First-principles data

rock salt zinc oxide(001), 10.8 Å film by HSE06@PBE -> computed direct band gap 3.470 eV [expt.: bulk ZnO (P63mc): band gap = 3.3 eV (298 K)]
hafnium silicate (#65) by HSE06@PBE -> computed direct band gap 3.819 eV
potassium chloride by PBE0@PBE -> computed direct band gap 7.368 eV [expt.: band gap = 8.4 eV (direct)]
alpha-quartz SiO2 (P3221), (0001) surface, 5.5 Å film by HSE06@PBE -> computed direct band gap 5.441 eV [expt.: bulk SiO2 (P42/mnm): optical gap = 8.75 eV (single crystal, 290 K, optical absorption threshold)]